| crystal | space group | theory | remark | ΔH_f [eV/atom] | observed |
|---|---|---|---|---|---|
| Ni2Pd3PtSi3 | Amm2, no. 38 | PET-OMat-S (machine-learned potential) | - | -0.65 | - |
| VBaAsO6 | P-31m, no. 162 | HSE06 hybrid DFT | - | -2.24 | - |
| HgAsP | C2, no. 5 | PET-MAD-S 1.6 (machine-learned potential) | doubtful: it relaxed to a cell whose proportions differ from the given one's by over 8% | 0.08 | - |
| TiGa2 | Cmmm | r2SCAN meta-GGA | doubtful: it includes the strain energy of another functional's geometry | -0.49 | - |
| CrAu4 | C2/m | GGA-PBEsol | - | 0.04 | - |
| InGa5P2Sb4 | P3m1 | r2SCAN meta-GGA | - | -0.21 | - |
| CaNaSb | F-43m, no. 216 | MS2 | - | -0.78 | - |
| Hg3Pb2S4Se | R3m, no. 160 | GGA-PBEsol | - | -0.22 | - |
| AuIn3Sb4 | P4/mmm, no. 123 | MS-B86bl | - | -0.02 | - |
| AlAg2 | Immm, no. 71 | SevenNet-l3i5 (machine-learned potential) | - | -0.09 | - |
| PdPtMn2 | Pmmm, no. 47 | AM05 | not the ground state; doubtful: it includes the strain energy of another functional's geometry | -0.13 | - |
| Mo3Rh4Ni | Cmm2 | r2SCAN meta-GGA | - | -0.05 | - |
| AlFe | Pm-3m | r2SCAN meta-GGA | doubtful: it relaxed to a cell whose proportions differ from the given one's by over 8% | -0.17 | formation enthalpy -50 kJ/mol (thermochemical measurement) |
| AlB6As7 | R3, no. 146 | HSE06 hybrid DFT | - | -0.10 | - |
| IrGe | Pnma, no. 62 | RPA@r²SCAN | - | -0.31 | formation enthalpy -66.21 kJ/mol (direct synthesis calorimetry) |
| In5SbS9 | P31m, no. 157 | SCAN+rVV10 | - | -0.69 | - |